Simulation summary

cubic dimagnesium stannide by PET-OMat-S (machine-learned potential) -> shear modulus (Hill average) 18.48 GPa, Young's modulus (Hill average) 47.65 GPa, elastic constant C11 59.71 GPa, elastic constant C12 26.62 GPa, elastic constant C44 19.89 GPa, Poisson's ratio (Hill average) 0.289 [experiment: shear modulus 34.2 GPa (single crystal, isotropic average of measured single-crystal elastic constants), C11 82.4 GPa (300 K), C12 20.8 GPa, C44 36.6 GPa (sound velocities)]
rutile germanium(IV) oxide, -1% biaxial strain in the (100) plane by HSE06 -> theoretical smallest direct gap 3.860 eV [experiment: unstrained GeO2 (rutile, P42/mnm): band gap 4.68 eV (10 K, optical absorption)]
In2PAs [P3m1] by PBEsol (remark: doubtful: the gap is so narrow that the bands may be crossed or inverted) -> theoretical smallest direct gap 0.089 eV
TaNbN2 [Amm2, #38], +1% uniaxial strain along [100], other dimensions held by PBE -> density of states within about 0.4 eV of the Fermi level 0.182 states/eV per atom, energy relative to the unstrained cell 1.912 meV/atom, uniaxial stress, positive in tension 6.151 GPa
InGa2AlO6 [Cm, #8], -1.6% biaxial strain in the (001) plane by PBEsol -> volume 11 Å³ per atom
BaSrZr2O6 [Amm2, #38] by AM05 -> hole mass (harmonic mean over directions) 1.284 m_e
Lu3CuS3Te2 [P-62m, #189], +3% biaxial strain in the (10-10) plane by PBE -> mean electron effective mass 0.55 electron masses
AlInN2 [P-4m2, #115] by revPBE (remark: without LO-TO splitting) -> highest zone-center phonon frequency 607 cm⁻¹
Cu2NF [P-4m2] by SevenNet-0 (machine-learned potential) -> volume 12 Å³ per atom
Pt3PdGe2Si2 [Pm, #6] by PBE -> volume 16 Å³ per atom
SnGe7 [Pmm2, #25], +1.6% biaxial strain in the (001) plane, other dimensions held by PBE -> mean distance to the nearest neighbour 2.544 Å, shortest distance from Sn to its first shell of neighbours 2.631 Å, longest distance from Sn to its first shell of neighbours 2.831 Å
MgZnW2O8 [P2, #3], +2% biaxial strain in the (001) plane by HSE06 -> theoretical smallest direct gap 4.346 eV
Ir3Co5 [Fmm2, #42] by PBEsol (remark: doubtful) -> net magnetic moment 1.0 μB per atom
simple cubic elemental antimony by PET-MAD-S 1.6 (machine-learned potential) -> volume 29 Å³ per atom [experiment: volume 31.55 Å³/atom (diffraction)]
Be3ZnO4 [Amm2, #38], +3.6% shear strain between [001] and [010] by PBEsol -> theoretical band gap 3.6 eV
Sr2TiNbO6 [P4/mmm, #123] by PBE -> density of states within about 0.2 eV of the Fermi level 0.212 states/eV per atom